Calculations on Cu2CdSn3S8 (P4332) with r2SCAN+rVV10 yield a volume of 20.5 Å³/atom.
Calculations on the hexagonal SrPd₆As₄ (303̄1) surface (No. 187) with r2SCAN meta-GGA yield a surface energy of 0.76 J/m2.
With r2SCAN meta-GGA, we obtain for the triclinic Pb₁₆PdZr₁₂Ti₃O₄₈ (101) surface (No. 1) a surface energy of 0.83 J/m2.
Calculations on the zinc blende CuBr (110) surface with r2SCAN+rVV10 yield a semilocal electron affinity of 4.35 eV and a semilocal ionisation energy of 5.24 eV.
Calculations on Cu3Nb2O8 (P-1) with r2SCAN meta-GGA yield a theoretical least direct gap of 1.15 eV and a theoretical band gap with spin-orbit coupling of 1.07 eV. Experiment gives Cu3Nb2O8 (P-1) a band gap of 2.5 eV (film, 145 nm, 295 K, UV-vis absorption edge).
With r2SCAN meta-GGA, we obtain for monoclinic Co₂₃Rh₂₄AgAs₂₄ (No. 6) a bulk modulus of 197 GPa.
Calculations on SrPb7Ti8O24 (Pm-3m) with HSE06 hybrid DFT yield a theoretical band gap with spin-orbit coupling of 2.66 eV, a density of 7.95 g/cm³ and an energy above competing phases of 41 meV/atom.
With r2SCAN meta-GGA, we obtain for a neutral N vacancy in tetragonal TaNbN (No. 129) a change of the net moment by a vacancy of 0.00 μB.
Calculations on rhombohedral Mg₄HgS₅ (No. 160) with DD-RSH-CAM yield a theoretical band gap by DD-RSH-CAM of 3.16 eV.
Calculations on the trigonal YAl₂Si₂ (101̄1) surface (No. 164) with r2SCAN meta-GGA (remark: on (10−11), next to Al) yield a barrier to splitting adsorbed H2 in r2SCAN of 0.84 eV, a barrier to splitting gaseous H2 in r2SCAN of 0.666 eV, an energy of H2's fragments side by side in r2SCAN of -0.93 eV and a transition-state energy for splitting H2 in r2SCAN of 0.67 eV.
Calculations on rhombohedral Mg₃Pd₃Zn₂ (No. 160) with r2SCAN meta-GGA yield a density of 7.02 g/cm³, an energy above competing phases of 53 meV/atom, a cohesive energy of 3.08 eV/atom and a states at Fermi level of 0.35 per eV per atom.
With r2SCAN+rVV10, we obtain for orthorhombic YMnIr (No. 62) a volume of 19.1 Å³/atom.